Simulation summary

GGA-PBEsol gives the zirconium nickel silicide ZrNi2Si2 in I4/mmm (+2.4% biaxial strain in the (001) plane) a volume of 13.7 A^3/atom. Experiment gives unstrained ZrNi2Si2 (I4/mmm) a volume of 13.61 Å³/atom (diffraction). r²SCAN predicts that the calcium zinc oxide Ca3ZnO in Pm-3m has a density of states within about 0.2 eV of the Fermi energy of 0.555 states/eV per atom, a free-carrier plasma energy averaged over all directions of 4.019 eV and a direction-averaged ρλ of 16.48 10⁻¹⁶ Ω m². r2SCAN+D3(BJ) predicts that the lithium zinc aluminum oxide LiZn2AlO4 in I-42m has a static relative permittivity of 7.0. HSE06+D3(BJ) gives AuF2 in Cmce a density of states within about 0.2 eV of the Fermi energy of 0.277 states/eV per atom.